Simulation summary

We ran r²SCAN+rVV10 on eta-Ti3N2 and found that its volume is 11.3 Å³ per atom.

We ran DFT-LDA on ZnPI (space group Cmcm, No. 63) and found that its calculated band gap is 0.00 eV.

When Hf4SiC2P (space group P-6m2, No. 187) is calculated with BEEF-vdW, the volume is 15.4 Å³ per atom.

We ran optB88-vdW on MgRuGa (space group Pmmm, No. 47) and found that its formation energy from the elements is -0.25 eV/atom.

We ran r2SCAN meta-GGA on Cd3MgSTe3 (space group R3m, No. 160) and found that its effective mass of electrons is 0.15 m_e.

When LaLu5Bi2O6 (space group Cm, No. 8) is calculated with r2SCAN meta-GGA, the formation energy from the elements is -2.97 eV/atom.

We ran r2SCAN meta-GGA on CdLa3O (space group Pm-3m, No. 221) (-1% axial strain in the [110] direction) (remark: without LO-TO splitting) and found that its ω_max(Γ) is 343 cm⁻¹.

We ran r2SCAN meta-GGA on ZrVB4 (space group Immm, No. 71) (in the TaVB4 lattice) and found that its room-temperature resistivity is 8.1 micro-ohm cm.

We ran r2SCAN meta-GGA on Hf2CS (space group R3m) and found that its formation energy from the elements is -1.51 eV/atom.

We ran r2SCAN meta-GGA on hexagonal delafossite ScCuO2 (-2% axial strain in the [0001] direction) and found that its minimum optical phonon frequency ω_min at the Γ point (imaginary modes negative) is 40.43 cm⁻¹, its average ε_∞ is 5.519, its long-wavelength index of refraction (isotropic average) is 2.349 and its extraordinary minus ordinary refractive index is -0.204.

In the lab, MgTe (phase not stated) shows a band gap of 3.5 eV (approximate). We ran HSE06 hybrid DFT on MgTe (magnesium telluride) (space group R3m, No. 160) and found that its calculated band gap is 3.28 eV.

We ran HSE06 hybrid DFT on SrCo2CuO4 (space group P4/mmm, No. 123) (remark: doubtful: the cell isn't fully relaxed) and found that its formation energy from the elements is -1.56 eV/atom.

When ScRhPtSn (space group I-4m2, No. 119) is calculated with GGA-PBEsol, the room-temperature resistivity is 33.3 micro-ohm cm.

We ran PET-OMAD-S+D3(BJ) (machine-learned potential) on Na2ZrCl6 (sodium zirconium chloride) (space group R-3, No. 148) and found that its C44 is 8.54 GPa and its Poisson's ratio (Voigt–Reuss–Hill average) is 0.253.

As measured, unstrained PdSe2 (orthorhombic puckered pentagonal layered, Pbca) has a highest zone-centre phonon of 271.5 cm⁻¹ (300 K, Raman). We ran GGA-PBEsol on 1T-PdSe2 (space group P-3m1) (+2% uniaxial strain along [0001]) (remark: without LO-TO splitting) and found that its ω_max(Γ) is 226 cm⁻¹.

When CdZn4S2Te3 (space group R3m, No. 160) (+0.8% (10-10) biaxial strain) is calculated with r2SCAN meta-GGA, the calculated smallest direct gap is 0.811 eV.

We ran GGA-PBEsol on CaMgS2 (space group P4/mmm) and found that its directionally averaged hole effective mass (harmonic mean) is 0.439 m_e, its Hill-averaged shear modulus G_H is 45.62 GPa, its Hill-averaged Young's modulus is 111.9 GPa, its relative total energy (R-3m phase taken as zero) is 47.29 meV/atom and its Poisson's ratio (Voigt–Reuss–Hill average) is 0.226.

We ran r2SCAN meta-GGA on CaOF (space group C2/m, No. 12) and found that its effective mass of electrons is 1.33 m_e.

We ran vdW-DF-cx on In2SbN (space group P-4m2, No. 115) and found that its calculated band gap is 0.00 eV.

We ran r2SCAN meta-GGA on CsK2Rb2F5 (space group C2/m, No. 12) (-1% axial strain in the [001] direction) and found that its minimum optical phonon frequency ω_min at the Γ point (imaginary modes negative) is 48.98 cm⁻¹, its average ε_∞ is 2.069 and its long-wavelength index of refraction (isotropic average) is 1.438.

When SrMgIn2Zn2 (space group P-3m1, No. 164) is calculated with HSE03, the calculated band gap is 0.00 eV.

When SrBrCl (space group F-43m) is calculated with GGA-PBEsol, the maximum phonon frequency at Γ (simulation cell) is 164.8 cm⁻¹ and the alloy formation enthalpy from the Fm-3m parent compounds SrCl2 and SrBr2 is 16.78 meV/atom.

In experiments on ZrS3 (P21/m), the electron mobility is 10.3 cm²/(V s) (2.3e+16 carriers per cm³, 289 K, Hall mobility, Hall effect). We ran PBEsol on HSE06 bands+SOC on ZrS3 (space group P21/m) (+0.75% uniaxial strain along [100]) and found that its mean mobility of electrons over crystal directions at 300 K is 50.49 cm²/Vs, its μ_n (∥ stress, 300 K) is 48.69 cm²/Vs, its electron mobility μ_e at 300 K averaged over directions normal to the stress axis is 51.40 cm²/Vs, its directionally averaged hole mobility at 300 K is 26.56 cm²/Vs, its μ_h along the stress axis at 300 K is 19.79 cm²/Vs and its average hole mobility perpendicular to the stress at 300 K is 29.95 cm²/Vs.

When RaS2 (space group C2/c, No. 15) (+1.6% (001) biaxial strain) is calculated with LDA (VWN), the calculated band gap is 1.66 eV.

When MnNi5 (space group Cmmm, No. 65) is calculated with HSE06 hybrid DFT, the formation energy from the elements is -0.20 eV/atom.

When C15 LaRu2 is calculated with GGA-PBEsol, the minimum optical phonon frequency ω_min at the Γ point (imaginary modes negative) is -53.07 cm⁻¹.

When BaSb2As2O11 (space group R-3m, No. 166) is calculated with HSE06 hybrid DFT, the formation energy from the elements is -1.53 eV/atom.

We ran GGA-PBEsol on HfNi6Sb (space group P4/mmm, No. 123) and found that its C33 is 279.9 GPa, its C44 is 109.0 GPa, its Poisson's ratio (Voigt–Reuss–Hill average) is 0.301, its v_L (polycrystal) is 5.403 km s⁻¹, its isotropic aggregate V_S is 2.880 km s⁻¹ and its Debye characteristic temperature from elastic data is 413.4 K.

We ran PET-OMat-S (machine-learned potential) on CoInSi (space group P2_1/m, No. 11) (+1% (010) biaxial strain) and found that its E(ε) − E(0) is 2.094 meV/atom and its average in-plane normal stress (+ tensile, − compressive) is 2.008 GPa.

When HfZr3C4 (space group Pm-3m, No. 221) is calculated with HSE06 hybrid DFT, the density of electronic states g(E) within roughly 0.2 eV on either side of the Fermi level is 0.067 states/eV per atom.

When BTaO4 (space group F-43m) is calculated with GGA-PBEsol, the incompressibility is 138 GPa.

We ran HISS on Hf2ZrSSe5 (space group P3m1, No. 156) and found that its calculated band gap is 1.30 eV.